Simulation summary

crystal	space group	case	functional	remark	result	lab value
PbHg4S3Se2	C2/m	-	r2SCAN	-	average DOS within approximately ±0.2 eV of the Fermi level 0.099 states/eV per atom	-
tetragonal Ga2At3	I41/amd	biaxially strained by +1.5% in the (110) plane, cell otherwise fixed	r2SCAN	doubtful	average DOS within approximately ±0.2 eV of the Fermi level 0.141 states/eV per atom	-
CaZnSi3	I4mm	-	WC	-	average DOS within approximately ±0.2 eV of the Fermi level 0.285 states/eV per atom	-
tetragonal Rh2FeAl	P4/mmm	-	HSEsol	-	average DOS within approximately ±0.2 eV of the Fermi level 0.197 states/eV per atom; spin polarization around the Fermi energy -29.20 %; largest atomic spin magnetic moment 3.608 Bohr magnetons	-
Ca2Ir2GaSi	P4mm	-	LDA	-	average DOS within approximately ±0.2 eV of the Fermi level 0.460 states/eV per atom	-
hexagonal HfAgIn	P63/mmc	-	r2SCAN+SOC	-	average DOS within approximately ±0.2 eV of the Fermi level 0.687 states/eV per atom	-
tetragonal Ba2Fe2OSe2F2	I4/mmm	-	r2SCAN+SOC	-	average DOS within approximately ±0.2 eV of the Fermi level 0.242 states/eV per atom; largest atomic spin magnetic moment 3.549 Bohr magnetons; highest atom-resolved orbital moment mL in absolute value 0.055 Bohr magnetons	-
trigonal ZrNb2Te6	P-31m	using the ZrTi2Te6 cell parameters	rVV10	-	average DOS within approximately ±0.2 eV of the Fermi level 0.738 states/eV per atom	-
hcp In	-	-	BEEF-vdW	-	average DOS within approximately ±0.2 eV of the Fermi level 0.476 states/eV per atom; direction-averaged ωp 10.09 eV; Drude plasma frequency for light polarized in the basal plane 9.700 eV; Drude ħω_p (c-axis component) 10.83 eV; direction-averaged ρλ 7.200 10⁻¹⁶ Ω m²; basal-plane resistivity scaling figure of merit (ρ0λ) 7.771 10⁻¹⁶ Ω m²	In (I4/mmm): plasma energy = 10.9 eV (unrestricted Drude plus two-Lorentz fit)
orthorhombic SrIn4AgPd2	Immm	-	LDA	-	average DOS within approximately ±0.2 eV of the Fermi level 0.353 states/eV per atom	-
hexagonal BaTlS6I	P-6m2	-	OFR2	doubtful	average DOS within approximately ±0.2 eV of the Fermi level 0.293 states/eV per atom	-
tetragonal TaAgCo2	P4/mmm	-	r2SCAN	doubtful: the average over energy may be far from the value at the Fermi level itself, and can even change the other way	average DOS within approximately ±0.2 eV of the Fermi level 0.391 states/eV per atom	-
tetragonal ordered Hf0.5Zr1.5Zn	P4mm	-	mBEEF	-	average DOS within approximately ±0.2 eV of the Fermi level 0.934 states/eV per atom	-
orthorhombic VW2CN2	Amm2	using the NbW2CN2 cell parameters	PBEsol	-	average DOS within approximately ±0.2 eV of the Fermi level 0.391 states/eV per atom; direction-averaged ωp 4.053 eV; direction-averaged ρλ 12.47 10⁻¹⁶ Ω m²	-
trigonal Mo3Se4Te2	P-3m1	-	vdW-DF2	-	average DOS within approximately ±0.2 eV of the Fermi level 0.613 states/eV per atom	-
tetragonal HfAlSe	P4/nmm	-	PBEsol	-	average DOS within approximately ±0.2 eV of the Fermi level 0.424 states/eV per atom	-